DFT results

[HSE06] Y2FeMoO6 (space group P21/c): calculated least direct gap = 1.62 eV, density = 5.96 g/cm³
[r2SCAN] Sn2 V2 Zn1 (space group #156): density = 6.95 g/cm³, energy above competing phases = 34 meV/atom, cohesive energy = 3.55 eV/atom, states at Fermi level = 0.36 per eV per atom
[r2SCAN] BaGe2 (barium digermanide) (space group #212): calculated least direct gap = 0.44 eV [experiment: BaGe2 (orthorhombic, Pnma): band gap = 1.0 eV]
[r2SCAN] KFeO2 (potassium ferrite) (space group #43), (010) face: surface energy = 0.7 J/m2
[r2SCAN] Al2 O6 Si1 Zn1 (space group #13): calculated least direct gap = 4.21 eV
[DD-r2SCANH with spin-orbit coupling] Cd1 Hf1 Li2 Mg1 O5 (space group #5): excess of the least direct gap over the band gap by DD-r2SCANH = 0.00 eV
[r2SCAN, by a search for non-collinear orders] Bi5 Fe7 O18 (space group #5): net moment with spins free to turn = 3.15 μB per formula unit
[r2SCAN+rVV10] Nb1 P2 Se7 (space group #66), spin polarisation off: calculated least direct gap = 0.60 eV
[HSE06] Na2BeO2 (sodium beryllate) (space group #122): calculated band gap = 5.1 eV
[r2SCAN] Al1 Fe4 Si1 Ta2 (space group #123), (112) face: surface energy = 2.6 J/m2
[r2SCAN] BaSO4 (barium sulfate) (space group #141): density = 4.48 g/cm³, cohesive energy = 5.14 eV/atom [experiment: BaSO4 (Pnma): cohesive energy = 2929 kJ/mol (298 K, enthalpy of atomisation at 298.15 K); BaSO4 (barite, Pnma): density = 4.5 g/cm³ (pure)]
[r2SCANh] Ca1 Fe1 Nb1 O6 Sr1 (space group #15): calculated band gap = 1.9 eV
[r2SCAN] AuIrO2 (space group R-3m): volume = 13 Å³/atom
[HSE06] O6 Sc1 V2 (space group #8): volume = 14 Å³/atom
[derived from diffusion Monte Carlo on cohesion (with LDA's fixed nodes) and from the RPA on formation and cohesion (on r2SCAN's orbitals)] Ba1 O8 P2 Si1 (space group #12): shortfall of the RPA's cohesive energy = 0.30 eV per atom
[r2SCAN+U] O3 Ti1 V1 (space group #148): bulk modulus = 190 GPa
[r2SCAN+rVV10] SnSe (tin selenide) (space group #160), spin polarisation off: volume = 27 Å³/atom [experiment: SnSe (Fm-3m): volume = 27.27 Å³/atom (diffraction)]
[r2SCAN+U] Ge1 O4 V1 (space group #113): largest atomic moment = 0.83 μB, magnetisation = 0.00 T, lead of parallel spins over the best other order = -4 meV per magnetic atom
[r2SCAN] Ba2 Co3 O8 (space group #121), (110) face (remark: may be polar): surface energy = 0.5 J/m2
[HSE06] olivine lithium iron phosphate: formation energy = -2.3 eV/atom [experiment: formation enthalpy = -1616 kJ/mol (triphylite, 298 K)]
[r2SCAN+rVV10] Hf3 P2 S3 (space group #12), spin polarisation off: volume = 21 Å³/atom
[r2SCAN+rVV10] Cd1 Sb2 Sn1 (space group #115), (001) face: ionization potential = 4.4 eV
[r2SCAN] Ca2 O5 Tl2 (space group #63): volume = 14 Å³/atom
[r2SCAN] RbBe2(BO3)F2 (space group R32): magnetic moment = 0.0 μB/atom